Calculated properties

compound, symmetry, system, theory, remark, result, expt.
tetragonal HfZrN2, "P4/mmm, tetragonal", -, RPBE, -, E_form -1.55 eV atom⁻¹, -
tetragonal KMgSb, "P4/nmm, tetragonal", -, HSE06@PBE, -, computed energy gap 1.84 eV, -
hexagonal ScNi6AsP3, "P-6m2, hexagonal", -, WC, -, density of electronic states g(E) within roughly 0.4 eV on either side of the Fermi level 0.539 states/eV per atom, -
InAl3O6, Cm, -, PBEsol, doubtful: it includes the strain energy of another functional's geometry, E_form -2.58 eV atom⁻¹, -
triclinic SnGeSi2O8, "P1, triclinic", +1.5% biaxial strain in the (001) plane, PBEsol, -, computed energy gap 3.06 eV, -
cubic TiF2, "Fm-3m, cubic", -, r2SCAN, -, average volume per atom 11.3 Å^3/atom, volume 11.42 Å³/atom (diffraction)
HfTa3O8, Pmmm, -3% uniaxial strain along [010], PBE, -, density of electronic states g(E) within roughly 0.4 eV on either side of the Fermi level 0.421 states/eV per atom, -
orthorhombic K2NiAs2, "Cmcm, orthorhombic", "+2.4% biaxial strain in the (100) plane, other dimensions held", LDA, -, E(ε) − E(0) 5.872 meV/atom; ⟨σ∥⟩ (tension positive) 1.591 GPa, -
orthorhombic InGaTe2, "I222, orthorhombic", -1.5% biaxial strain in the (001) plane, vdW-DF-C09, -, E(ε) − E(0) 2.548 meV/atom; ⟨σ∥⟩ (tension positive) -0.917 GPa, -
Ga2TeSe, P-6m2, P-6m2 order with 5% unlike pairs, PET-MAD-S 1.6+D3(BJ) (machine-learned potential), -, E_form -0.53 eV atom⁻¹, -
orthorhombic ZrTiSi2, "Pmn2_1, orthorhombic", +0.5% biaxial strain in the (001) plane, PBEsol, -, lattice constant a 3.720 Å; b 6.731 Å; c-axis length 5.126 Å; density 5.052 g/cm³; avg. NN distance rNN 2.532 Å; smallest first-neighbour distance of silicon 2.435 Å, -
hexagonal BP, "P-6m2, hexagonal", -, rev-vdW-DF2, without LO-TO splitting, highest-frequency Γ mode without LO–TO splitting 965 1/cm, "BP (zinc blende, F-43m): highest zone-centre phonon 794 cm⁻¹ (300 K, Raman scattering)"
tetragonal LaAlO3, "I4/mcm, tetragonal", +4.5% shear strain between [110] and [001], PW91, -, average electron effective mass 0.67 m_e, -
SnBiSbTe4, -, 2D sheet, vdW-DF, -, conduction band minimum below the vacuum level 4.32 eV, -
α-quartz SiO2, -, -, BKS (force field), -, average volume per atom 12.7 Å^3/atom, volume 12.58 Å³/atom (diffraction)
tetragonal Li2LuCl5, "I4/m, tetragonal", -2.25% uniaxial strain along [110], MACE-MPA-0+D3(BJ) (machine-learned potential), -, average volume per atom 23.1 Å^3/atom, -